DFT results

| formula | symmetry | system | method | remark | result | lab value |
|---|---|---|---|---|---|---|
| BaSrPt | No. 216 | - | r2SCAN+rVV10 | - | bulk modulus 34 GPa; shear modulus 10 GPa; E 27 GPa | - |
| TlHf2Te4 | No. 160 | - | r2SCAN+rVV10 | - | sliding energy barrier 1.31 meV/Å²; sliding energy barrier (higher value if there are two interlayer gaps) 1.31 meV/Å² | - |
| 4H-SiC, doped with 10^20.7 cm⁻³ Al, grown at 2000 °C with anion share 1 and 10^−1 bar of hydrogen | - | - | Our DFT code (r2SCAN) | hydrogen from H2 or its compound with the anion, whichever gives it the lower chemical potential | log₁₀(p/cm⁻³) 20.70; acceptor transition level relative to the VBM 0.160 eV; chemical potential excess over saturation 0.213 eV | - |
| Lu2Pt2Cu | No. 127 | - | r2SCAN | - | magnetization M 0.00 μB/atom | - |
| ScTiN2 | No. 166 | - | r2SCAN | - | average volume per atom 10.3 Å³ per atom | - |
| 2.76 nm HfO2 film on 0.4 nm SiO2 with a top electrode of TiN, 2 N in the oxygen atomic layer and 4 Ir in the contact layer | - | - | PBEsol interface line-up with HSE06 oxide band edges | - | WF_eff 4.71 eV | - |
| BiHg2O(BO3) | No. 8 | - | r2SCAN+rVV10 | - | average volume per atom 15.9 Å³ per atom | - |
| vacancy-ordered double perovskite Cs2HfCl6 | - | - | r2SCAN+rVV10 | - | density 4.00 g/cm^3; formation energy with respect to competing phases -76 meV atom⁻¹; cohesive energy 4.20 eV/atom | density 3.9 g/cm³ (single crystal) |
| GdCu2Si2 | No. 139 | - | r2SCAN | - | density 7.17 g/cm^3; formation energy with respect to competing phases -106 meV atom⁻¹; cohesive energy 4.84 eV/atom; DOS at the Fermi level 0.23 per eV per atom | - |
| Pr2Y2O4S3 | No. 38 | - | r2SCAN | - | density 5.14 g/cm^3; formation energy with respect to competing phases 24 meV atom⁻¹ | - |
| CsCl-type LaTl(210) | No. 221 | - | PBE | - | specific surface energy 0.81 J m-2 | - |
| Ca2BeSi2O7 | No. 113 | - | r2SCAN | - | magnetization M 0.00 μB/atom | - |
| (Bi, Cl)-codoped Σ5(100) twist GB of Ni | - | - | Our DFT code (PBE) | - | grain boundary energy -0.309 J m-2; energy change on solute segregation -1.37 eV per solute; strengthening/embrittling energy (positive if embrittling) 2.48 eV per solute | - |
| Heusler Co2MnSi | - | - | r2SCAN | - | magnetization M 1.25 μB/atom | saturation moment per atom 1.275 μB (L2_1 full Heusler) |
| ScWReO8 | No. 156 | - | rev-vdW-DF2 | - | formation energy per atom -2.37 eV/atom | - |
| Na2PbHg3Cl12 | No. 12 | - | HSE06+D3 | - | ion-clamped dielectric constant 3.16; lowest Γ-point optical vibrational wavenumber 21 cm⁻¹; highest zone-centre vibrational frequency including the LO shift 353 cm⁻¹ | - |
| Ba3Ir4Sb4 | I-43m | (211) surface | r2SCAN+rVV10 | - | specific surface energy 0.76 J m-2 | - |
| Sc2O3(0001) | No. 164 | - | r2SCAN | - | IP from the functional used for the slab 7.05 eV; electron affinity (EA) from the exchange-correlation functional used for the slab 3.11 eV | - |
| RaBaPt | F-43m | (331) surface | r2SCAN+rVV10 | - | specific surface energy 0.50 J m-2 | - |
| ZnTe, doped with 10^18.2 cm⁻³ As, grown at 500 °C with anion share 0.51 and 10^−1 bar of hydrogen, annealed at 250 °C | - | - | HSE (33% exact exchange) defect energies in mass action | an upper limit | log10(compensating charge concentration [cm^-3]) 12 | - |
| HfSnBr6 | R-3 | - | HSE06 | - | computed bandgap energy 2.80 eV | - |
| Zr2Ga2SiTe | No. 63 | - | r2SCAN+rVV10 | - | average volume per atom 19.6 Å³ per atom | - |
| Ba in 8 nm of Al5Ga17In14N36 | - | - | HSE06 multiphonon and radiative capture coefficients in Shockley-Read-Hall statistics | - | log10 of the Shockley–Read–Hall lifetime -8.24 s | - |
| crystal of GaSe grown at anion share 0.9 and a temperature of 900 °C, with zinc doping of 10^17.8 per cm³ | - | - | VASP (PBEsol with hybrid band edges) | - | log₁₀(p/cm⁻³) 15.32; chemical potential excess over saturation -0.185 eV | - |